Sc₃BiTe₂ (01-18) surface (R-3m) / r2SCAN+rVV10 / specific surface energy: 0.83 J/m²
Nb₈SnTi₇La₈Ba₁₂O₆₀ (P3m1) / DFT-r2SCAN / E_f: -3.33 eV atom⁻¹
Zr2C (Pn-3m), no spin / DFT-r2SCAN / density ρ: 5.32 g/cm3 / atomisation energy per atom: 6.25 eV atom⁻¹ / DOS(E_F): 0.897 per eV per atom
Sn₂ZnCdAs₄ (I-4) / QSGW with the vertex / QP energy gap at the vertex-corrected QSGW level: 0.71 eV / E_g^dir (QSGW + vertex): 0.71 eV
3R-molybdenum diselenide / r2SCAN+rVV10 / bulk modulus: 50 GPa; vs experimental value: MoSe2 (2H, P63/mmc): bulk modulus 45.7 GPa (high-pressure X-ray diffraction)
NiSr₆Ba₂ (Fm-3m) / DFT-PBEsol / density ρ: 3.30 g/cm3 / E_hull (compound itself excluded from the hull): 4 meV per atom / DOS(E_F): 0.64 per eV per atom
Al₃Zr₅C (10-11) surface (P6₃/mcm) / DFT-r2SCAN / specific surface energy: 1.96 J/m²
CdHgSeS (R3m) / HSE06+D3 / cell volume per atom: 26.3 Å^3/atom
Al₇Cu₅U (Imm2) / r2SCAN, from the Fermi surface / ⟨ω_p⟩: 3.32 eV
GeAs4Te7 (P-3m1) / vdW-DF3-opt2 / net spin moment: 0.00 μB/atom
Be₂BaN₂ (I4/mcm) / r2SCAN+rVV10 / cell volume per atom: 13.3 Å^3/atom
Cu₂GeTe₂S (110) surface (Cc) / r2SCAN+rVV10 / specific surface energy: 0.46 J/m²
Cd₃TeS₂ (Fdd2) / DFT-HSE06 / net spin moment: 0.00 μB/atom
Bi₂GeO₅ (310) surface (Cmc2₁) / band alignment in G0W0 (on r2SCAN's bands) / E_vac − E_VBM at the G0W0 level: 7.75 eV / electron affinity χ at the G_0W_0 level: 3.65 eV / one-shot GW hole barrier ΔE_v from GaAs for the most stable surface: 2.01 eV / limiting energy barrier from GaAs calculated with one-shot GW: 0.51 eV / conduction-band discontinuity ΔE_C with respect to GaAs (one-shot GW, lowest-energy surface): 0.51 eV
Fe₂YSiC (001) surface (Cmcm) / r2SCAN+rVV10 / specific surface energy: 2.67 J/m²
Ga3O3(AsO4) (R3m) / r2SCAN+rVV10 / density ρ: 5.22 g/cm3 / E_hull (compound itself excluded from the hull): 22 meV per atom / atomisation energy per atom: 4.80 eV atom⁻¹
La3Pd5Si (Imma) / DFT-r2SCAN / cell volume per atom: 21.1 Å^3/atom
SnLa₂O₅ (Pnma) / DFT-r2SCAN / cell volume per atom: 16.4 Å^3/atom
Co₃Fe₂Ge (P-3m1) / DFT-r2SCAN / cell volume per atom: 11.6 Å^3/atom
CrSrHO₂ (P4/mmm) / DFT-HSE06 / calculated band gap: 2.69 eV
MgCu2-type Pd₂Ba, V_Ba× center, at the Ba-rich extreme / DFT-r2SCAN / formation energy: 1.16 eV
PbTl₂Sb (131) surface (Pbcm) / r2SCAN+rVV10 / specific surface energy: 0.43 J/m²
Cr₂Si₂O₇ (C2/m) / DFT-r2SCAN / maximum local moment m_max: 2.43 μB / J_s: 0.00 T / energy gain of the FM state over the most stable alternative spin configuration: -6 meV per magnetic atom
Nb (Im-3m), (110) surface / DFT-r2SCAN / r2SCAN molecular adsorption energy of H₂O: -0.60 eV
MoAg40Au15 (P1) / DFT-r2SCAN / E_f: -0.01 eV atom⁻¹
Sr2Nb5O9 (P4/mmm) / DFT-r2SCAN / density ρ: 6.28 g/cm3 / E_hull (compound itself excluded from the hull): 17 meV per atom / atomisation energy per atom: 6.62 eV atom⁻¹ / DOS(E_F): 0.15 per eV per atom
perovskite calcium manganite (121) surface (Pnma) / DFT-r2SCAN / ionization potential (IP): 6.36 eV
AlGa₂Ti₂ (210) surface (P4/m) / r2SCAN+rVV10 / specific surface energy: 1.92 J/m²
CoNd₂La (011) surface (Pnma) / DFT-r2SCAN / specific surface energy: 0.79 J/m²
Al₂InP₃ (Imm2) / DFT-r2SCAN / net spin moment: 0.00 μB/atom
Bi₃SmO₆ (210) surface (Ia-3) / DFT-r2SCAN / specific surface energy: 0.45 J/m²
SnZr₃O₈ (010) surface (P-1) / DFT-r2SCAN / specific surface energy: 1.30 J/m²